First-principles data

Formula  Space group  System  Functional  Remark  Electron affinity [eV]  experiment
C  -  substitutional Li impurity (LiC) in a sheet, with 3.12% lithium  r2SCAN+rVV10  doubtful  3.0  -
zinc-blende SiGe  F-43m  (110) surface, 9.8 Å film, hydrogen-capped  AM05  -  3.3  -
ordered GeSe0.5Te0.5  P21/m, No. 11  nanosheet, 1 ML  rev-vdW-DF2  -  3.9  -
NiAs-type MgTe  -  (10-10) surface plane, 14.7-Å-thick slab  HSEsol  -  4.3  -
InGa2P2As  Imm2, No. 44  (100) surface plane, 4.0-Å-thick slab  DFT (PBE)  -  3.6  -
ordered Al0.25Ga0.75As  Cm, No. 8  (010) surface plane, 9.9-Å-thick slab  HSE06@PBE  -  3.6  -
chalcopyrite AgGaS2  I-42d  (110) surface, 4.1 Å film  PBE0@PBE  -  3.3  -
TeSe  C2  (100) surface, 22.3 Å film  DFT (PBE)  -  4.7  -
MgGeBr6  R3, No. 146  nanosheet, 1 ML  DFT-LDA  -  5.8  -
Pb3S2Se  I4/mmm  (110) surface, 9.1 Å film  HSE06@PBE  -  3.5  -
wurtzite AlP  P63mc, No. 186  (10-10) surface plane, 16.6-Å-thick slab  HSE06@PBE  -  3.6  -
Al3As2Sb  Imm2, No. 44  (100) surface plane, 10.3-Å-thick slab  HSE06 hybrid DFT  -  4.3  -
SnPb2S3  Immm, No. 71  (001) surface plane, 12.4-Å-thick slab  DFT-LDA  -  3.7  -
1T-SnSe2  -  nanosheet, 3-layer stack  PBE+D3(BJ)  -  5.3  SnSe2 (P-3m1): electron affinity = 5.18 eV (n-type)
ordered Hf0.5Zr0.5O2  P21/m, No. 11  (001) surface plane, 7.1-Å-thick slab  RPBE  doubtful: the cells may differ in a second way, such as a distortion that only some of them made, so their differences needn't come from the stated change  1.9  -
YAlN2  R-3m, No. 166  (11-20) surface plane, 4.8-Å-thick slab  DFT-LDA  -  3.2  -
GaAlNAs  P3m1, No. 156  (11-20) surface plane, 5.4-Å-thick slab  DFT (PBE)  -  4.4  -
Bi3Sb3Se8S  -  nanosheet  DFT (PBE)  -  5.0  -
orthorhombic BaI2  Pnma, No. 62  (001) surface plane, 5.4-Å-thick slab  DFT (PBE)  -  2.5  -
Sc2Ge2S5  P-3m1, No. 164  nanosheet, 2-layer stack  DFT-LDA  -  5.4  -
HfTiS2Se2  Pm, No. 6  nanosheet, 1 ML  RPBE  -  5.3  -
Cu2InScO4  P-3m1  (11-20) surface, 8.3 Å film  DFT (PBE)  -  4.0  -
monoclinic Ga2O3  -  (100) surface plane, 17.9-Å-thick slab  PBE0@PBE  -  4.1  electron affinity = 4 eV (single crystal, (100) face, photoemission spectroscopy)
tetragonal LaOCl  P4/nmm  (100) surface, 6.1 Å film  DFT (PBEsol)  -  1.5  -